We ran DD-RSH-CAM on a neutral selenium self-interstitial in Sr2YAgSe4 [P2/m, monoclinic] (cell size N_atoms = 32) and found that its calculated largest E_g near the Fermi energy is 2.157 eV and its calculated E_gap (HOMO-LUMO) is 2.157 eV.
We ran evGW0@r2SCAN on AsSe2 [C2/m, monoclinic] and found that its calculated largest E_g near the Fermi energy is 0.966 eV and its calculated E_gap (HOMO-LUMO) is 0.966 eV.
We ran hybrid DFT (HSE06) on tetragonal scheelite BiVO4 and found that its calculated largest E_g near the Fermi energy is 3.413 eV and its calculated E_gap (HOMO-LUMO) is 3.413 eV.
When a phosphorus substitutional on arsenic in Ag2VAsO6 [P-1, triclinic] (1 of 4 replaced) is calculated with hybrid DFT (HSE06), the calculated largest E_g near the Fermi energy is 2.961 eV and the calculated E_gap (HOMO-LUMO) is 2.961 eV.
When K2Ca2PAs [P4mm] is calculated with hybrid DFT (HSE06), the calculated largest E_g near the Fermi energy is 2.233 eV and the calculated E_gap (HOMO-LUMO) is 2.233 eV.
When a calcium substitutional on indium in wolframite InTaO4 (1 of 4 replaced) is calculated with HSE12s, the calculated largest E_g near the Fermi energy is 4.822 eV, the calculated E_gap (HOMO-LUMO) is 0.542 eV, the cell spin magnetic moment is 1 μ_B and the max. atomic spin moment m_s is 0.434 μ_B.
We ran hybrid DFT (HSE06) on a vanadium substitutional on niobium in ordered KTa0.5Nb0.5O3 [I4mm, tetragonal] (1 of 4 replaced) (remark: doubtful: the cells may differ in a second way, such as a distortion that only some of them made, so their differences needn't come from the stated change) and found that its calculated largest E_g near the Fermi energy is 3.219 eV and its calculated E_gap (HOMO-LUMO) is 3.219 eV. When undoped KTa0.5Nb0.5O3 (alloy) is measured, the band gap is 3.6 eV.
We ran HSE06@PBE on a niobium substitutional on tantalum (site 1 of 2) in LaYTa2O8 [C2, monoclinic] (1 of 4 replaced) and found that its calculated largest E_g near the Fermi energy is 5.802 eV and its calculated E_gap (HOMO-LUMO) is 5.802 eV.
When a scandium substitutional on gallium in α-AgGaO2 (1 of 7 replaced) is calculated with DFT (PBEsol), the calculated largest E_g near the Fermi energy is 0.902 eV and the calculated E_gap (HOMO-LUMO) is 0.902 eV. When undoped AgGaO2 (R-3m) is measured, the optical gap is 2.38 eV (optical onset).
When a neutral S vacancy (site 3 of 8) in Sn3Pt2S8Se2 [P3m1] (60-atom cell) is calculated with r2SCAN+D3(BJ), the calculated largest E_g near the Fermi energy is 0.567 eV and the calculated E_gap (HOMO-LUMO) is 0.567 eV.
We ran hybrid DFT (HSE06) on ordered Cd2Sn0.5Ge0.5O4 [C2/m, monoclinic] and found that its calculated largest E_g near the Fermi energy is 1.835 eV and its calculated E_gap (HOMO-LUMO) is 1.835 eV.
We ran hybrid DFT (HSE06) on an aluminum substitutional on zinc (site 1 of 2) in ordered Mg0.25Cd0.25Zn0.5Se [P3m1, trigonal] (1 of 8 replaced) and found that its calculated largest E_g near the Fermi energy is 1.796 eV and its calculated E_gap (HOMO-LUMO) is 0.000 eV.
When a bismuth substitutional on tungsten in WO3 [P-42_1m, tetragonal] (doped with 25% bismuth) is calculated with HSEsol, the calculated largest E_g near the Fermi energy is 1.688 eV and the calculated E_gap (HOMO-LUMO) is 0.000 eV. Experiment gives undoped WO3 (P21/c) a band gap of 2.6 eV.
When NaSr3TaO6 [R-3c, rhombohedral] is calculated with DSH, the calculated largest E_g near the Fermi energy is 7.059 eV and the calculated E_gap (HOMO-LUMO) is 7.059 eV.
When Ge3Bi10Se2Te21 [Cm, monoclinic] (intermediate pair) is calculated with hybrid DFT (HSE06), the calculated largest E_g near the Fermi energy is 0.808 eV and the calculated E_gap (HOMO-LUMO) is 0.808 eV.
When NaCuMnSe2 [Cm] is calculated with hybrid DFT (HSE06), the calculated largest E_g near the Fermi energy is 1.747 eV, the calculated E_gap (HOMO-LUMO) is 1.747 eV and the max. atomic spin moment m_s is 4.398 μ_B.
When a neutral indium-site vacancy (site 2 of 3) in ordered In0.375Ga0.625N [Pm, monoclinic] (cell size N_atoms = 32) is calculated with hybrid DFT (HSE06), the calculated largest E_g near the Fermi energy is 1.016 eV, the calculated E_gap (HOMO-LUMO) is 1.016 eV, the cell spin magnetic moment is 3 μ_B and the max. atomic spin moment m_s is 0.701 μ_B.
When SrHfO3 [R-3, rhombohedral] is calculated with GW (G₀W₀@HSE06), the calculated largest E_g near the Fermi energy is 6.651 eV and the calculated E_gap (HOMO-LUMO) is 6.651 eV. Experiment gives SrHfO3 (cubic perovskite, Pm-3m) a band gap of 6.1 eV.
We ran hybrid DFT (HSE06) on Sc substituting for Gd (site 1 of 3) in monoclinic Gd2O3 [C2/m] (8.33% Sc) and found that its calculated largest E_g near the Fermi energy is 5.100 eV, its calculated E_gap (HOMO-LUMO) is 5.100 eV, its cell spin magnetic moment is 77 μ_B and its max. atomic spin moment m_s is 6.938 μ_B. In experiments on Gd2O3 (C2/m), the optical gap is 5.1 eV (roughly, at an unstated temperature, by electron energy-loss spectroscopy, on a thinned polycrystal).
When ordered In0.5Ga0.5Se [P3m1, trigonal] is calculated with HSE03, the calculated largest E_g near the Fermi energy is 1.104 eV and the calculated E_gap (HOMO-LUMO) is 1.104 eV.
When neutral lithium in an interstitial position in BeCd3Zn2Te6 [P1, triclinic] (cell size N_atoms = 24) is calculated with hybrid DFT (HSE06), the calculated largest E_g near the Fermi energy is 1.899 eV and the calculated E_gap (HOMO-LUMO) is 0.000 eV.
We ran DFT (PBEsol) on an oxygen substitutional on fluorine in RhF3 [Fd-3m, cubic] (1 of 24 replaced) and found that its calculated largest E_g near the Fermi energy is 0.526 eV and its calculated E_gap (HOMO-LUMO) is 0.526 eV.
We ran DFT (PBEsol) on a silicon substitutional on arsenic (site 1 of 2) in ordered AlP0.375As0.25Sb0.375 [Cm, monoclinic] (1 of 4 replaced) and found that its calculated largest E_g near the Fermi energy is 0.433 eV and its calculated E_gap (HOMO-LUMO) is 0.000 eV.
We ran hybrid DFT (HSE06) on Ga2AlNP2 [Cm, monoclinic] and found that its calculated largest E_g near the Fermi energy is 0.752 eV and its calculated E_gap (HOMO-LUMO) is 0.752 eV.